Computed values

PbSb2O6-type SrSb2O6 (P-31m) / hybrid DFT (HSE06) / calculated VBM–CBM gap: 4.83 eV; vs expt.: band gap = 5.0 eV (powder, optical)
orthorhombic Li2Si2O5 (No. 37) / DFT (r2SCAN) / calculated VBM–CBM gap: 5.95 eV
monoclinic Cd2Ge2AsP3 (No. 5) / hybrid DFT (HSE06) / calculated VBM–CBM gap: 1.43 eV
scheelite-type BaMoO4 (No. 88) / DD-r2SCANH with spin-orbit coupling / calculated VBM–CBM gap: 7.05 eV; vs expt.: optical gap = 4.3 eV (scheelite, powder, solid-state synthesis at 900 C, crystallite size 154 nm, UV-Vis absorption)